Calculations on silver indium selenide (Pmn21) with DFT-r2SCAN yield a volume of 28.4 Å³ per atom. In the lab, AgInSe2 (I-42d) shows a volume of 27.00 Å³/atom (diffraction). With PET-MAD-S 1.6 (machine-learned potential), we obtain for wurtzite aluminum arsenide (P63mc) (uniaxial strain ∥ [0001]: -2.4%) a mean lattice thermal conductivity at 300 K of 88.73 W/(m K), a lattice thermal conductivity across the c axis at 300 K of 88.49 W/(m K), a lattice thermal conductivity along the c axis at 300 K of 89.21 W/(m K) and a mean lattice thermal conductivity at 300 K with a single isotope of each element of 88.73 W/(m K). Experimentally, unstrained AlAs (F-43m) has a thermal conductivity of 0.8 W/(cm K) (300 K). Experimentally, unstrained AlAs (sphalerite, F-43m) has a thermal conductivity of 84 W/(m K) (300 K). Experimentally, unstrained AlAs (zincblende, F-43m) has a thermal conductivity of 0.91 W/(cm K) (300 K). Calculations on Y2Ru2Zn (Immm) ([010]–[100] shear strain: +3.6%) with HSEsol (remark: without LO-TO splitting) yield a top optical phonon of 215 cm⁻¹. Calculations on RbMgSbCl6 (P312) with PET-OMAD-S (machine-learned potential) yield a bulk modulus of 15 GPa. With rev-vdW-DF2, we obtain for Sc3In2AlN6 (P-3m1) a computed band gap of 1.49 eV. Calculations on PoSe2 (C2/m) with DFT (LDA) (remark: doubtful: it relaxed to a cell whose proportions differ from the given one's by over 8%) yield a bulk modulus of 46 GPa. Calculations on CsSnGaCl6 (P312) with DFT-r2SCAN (remark: without LO-TO splitting) yield a top optical phonon of 274 cm⁻¹. Calculations on Cd2Zn2S3Se (Cmm2) (uniaxial strain ∥ [010]: +1.2%) with BEEF-vdW yield an energy relative to the unstrained cell of 0.548 meV/atom and a uniaxial stress, positive in tension of 0.696 GPa.